According to PBEsol, hexagonal Bi2FeNb6 (P-62m) (-4.5% equibiaxial strain in (11-20)) has a calculated VBM–CBM gap of 0.0 eV.
According to HSE06, tetragonal WV2HfO10 (P4) (at 10 GPa) has an optical absorption threshold at 10 per micron of 4.622 eV, a refractive index n (λ = 589 nm) of 2.276, an Im(ñ) at 589 nm of 0.000 and a refractive index n (λ = 193 nm) of 2.178.
At the WC level, monoclinic Bi4Mn4CaBa (Pm) (remark: not the ground state) shows a near-Fermi-level density of states (DOS, window half-width ≈ 0.2 eV) of 0.670 states/eV per atom, a spin polarisation of the electronic states near the Fermi level of -11.44 % and a largest single-site spin moment (m_max) of 3.458 μ_B.
According to r²SCAN, monoclinic Sn3AlAg2Ca2 (Cm) (at 0.5 GPa) has a lattice parameter along the a axis of 11.34 angstrom, a unit-cell edge length b of 4.622 angstrom, a c lattice constant of 7.214 angstrom, a ρ of 5.972 g cm⁻³, a mean nearest-neighbour (NN) spacing of 2.888 angstrom and a mean bond length between the Al site and its 7 nearest neighbours of 2.886 angstrom.
According to PBEsol, antifluorite Rb2O has a mean atomic volume of 25 Å3/atom. Experiment gives Rb2O (Fm-3m) a volume of 25.52 Å³/atom (diffraction).
At the PET-MAD-S 1.6 (machine-learned potential) level, monoclinic Zn2SrRb2S4 (C2/m) shows a mean atomic volume of 27 Å3/atom.
At the LDA level, CdNi5 (P-62m) (remark: doubtful: it includes the strain energy of another functional's geometry) shows an enthalpy of formation of 0.1 eV atom⁻¹.
At the TASK level, rhombohedral As4Te3 (R-3m) shows a near-Fermi-level density of states (DOS, window half-width ≈ 0.2 eV) of 0.065 states/eV per atom.
At the SG4 level, cubic perovskite PbRbCl3 shows a relative energy E_rel (reference: R-3c structure) of 26.66 meV/atom.
At the r²SCAN level, rhombohedral Y2O3 (R-3c) shows an enthalpy of formation of -3.9 eV atom⁻¹. In the lab, Y2O3 (C-type, Ia-3) shows a formation enthalpy of -1905 kJ/mol.
At the PBEsol level, orthorhombic Al6NiRh3 (Amm2) (at 4 GPa) shows a mean atomic volume of 13 Å3/atom.
At the GW (G0W0 from HSE06) level, monoclinic TaF3Br (C2/m) shows a calculated lowest direct bandgap of 4.822 eV.
At the AM05 level, cubic Sn7Pd3 (Im-3m) shows a near-Fermi-level density of states (DOS, window half-width ≈ 0.4 eV) of 0.511 states/eV per atom.
At the PBEsol level, triclinic Zn2Au3Cu3Ba8 (P1) shows a near-Fermi-level density of states (DOS, window half-width ≈ 0.4 eV) of 0.758 states/eV per atom and an E_rel (reference: Fmm2 ordering, 100% unlike pairs) of 2.859 meV/atom.
According to HSE06, In4Ga3P3As4 (R3m) (at 3 GPa) has a volume change of -3.903 %.
According to PBEsol, LuCr2AlO6 (R3) has a C44 of 114.2 GPa, a largest single-site spin moment (m_max) of 2.529 μ_B, a Poisson's ratio (Hill) of 0.301, a v_L (polycrystal) of 7.175 km s⁻¹, a speed of sound (shear waves, polycrystal) of 3.825 km s⁻¹ and a θ_D from elastic constants of 588.0 K.
At the HSE06 level, monoclinic Al2Ga2NAs3 (Cm) shows a mean atomic volume of 19 Å3/atom.
At the LDA level, 4H-Ag (P6_3/mmc) (-2% axial strain in the [11-20] direction) shows a near-Fermi-level density of states (DOS, window half-width ≈ 0.2 eV) of 0.276 states/eV per atom, an average band velocity magnitude at E_F of 13.64 10⁵ m/s, a strain energy per atom of 2.691 meV/atom and an axial stress under uniaxial loading (tensile positive) of -2.997 GPa.
At the HSE06 level, rhombohedral Ca6Ba (R-3) shows a mean atomic volume of 47 Å3/atom.
At the PBEsol level, orthorhombic ordered SnS0.75Te0.25 (Cmmm) shows a mean atomic volume of 26 Å3/atom.
At the HSE06 level, orthorhombic BiCa4Te2Br (Cccm) shows a calculated VBM–CBM gap of 1.1 eV.
At the r²SCAN level, Y2CuGe6 (Amm2) (-1% uniaxial strain along [010]) shows a lattice parameter along the a axis of 4.102 angstrom, a unit-cell edge length b of 3.964 angstrom, a c lattice constant of 21.38 angstrom, a ρ of 6.471 g cm⁻³, a mean nearest-neighbour (NN) spacing of 2.541 angstrom and a d_min(Ge–first shell) of 2.312 angstrom. As measured, Y2CuGe6 (Amm2) has a = 4.107, b = 3.995, c = 20.937 Å (polycrystal, powder X-ray diffraction, on the paper's own axes).
According to PBEsol, tetragonal GaPt6Cr (P4/mmm) has a mean atomic volume of 15 Å3/atom.
At the r2SCAN+D3(BJ) level, trigonal Ga7InTe2Se6 (P3m1) shows a mean atomic volume of 27 Å3/atom.
According to PBEsol+DMFT, cubic Ni2SiO4 (Fd-3m) (+3% equibiaxial strain in (001)) has a long-time d-shell moment in the paramagnet (maximum over sites) of 1.884 μ_B and a maximum instantaneous local moment of a d shell of 1.915 μ_B.
According to HSE06, tetragonal GaCd2LiTe4 (I-42m) (constrained to the LiCd2InTe4 lattice) has a calculated lowest direct bandgap of 1.947 eV and a harmonic average of the effective mass of holes over crystal directions of 0.308 m₀.
According to MACE-MPA-0 (machine-learned potential), RbGaBiH (P3m1) has a Voigt–Reuss–Hill shear modulus of 8.99 GPa, a Hill Young's modulus E_H of 23.65 GPa, a C11 of 44.69 GPa, a C12 of 17.58 GPa, a C13 of 13.04 GPa and a C33 of 24.89 GPa.
According to PBEsol, orthorhombic IrTa (Pmma) has a mean atomic volume of 16 Å3/atom. Experiment gives it a volume of 15.47 Å³/atom (diffraction).
At the BLYP level, PdPtB (P2/m) (+0.75% biaxial strain in the (001) plane) shows a near-Fermi-level density of states (DOS, window half-width ≈ 0.2 eV) of 0.273 states/eV per atom.
At the PBEsol level, RuCoPtPd (Pmmm) (remark: doubtful) shows a magneto-crystalline anisotropy energy per atom (positive values indicate an easy axis) of -0.162 meV/atom and a magneto-crystalline anisotropy energy (MAE) per volume (positive values favour an easy axis) of -1.931 MJ/m³.
At the r²SCAN level, orthorhombic RuMnTa4 (Pmmn) shows an enthalpy of formation of -0.2 eV atom⁻¹.
At the LDA level, tetragonal AuCo4 (I4/m) (magnetic ordering: ferromagnetic) shows a magnetic moment per atom of 1.3 μB/atom.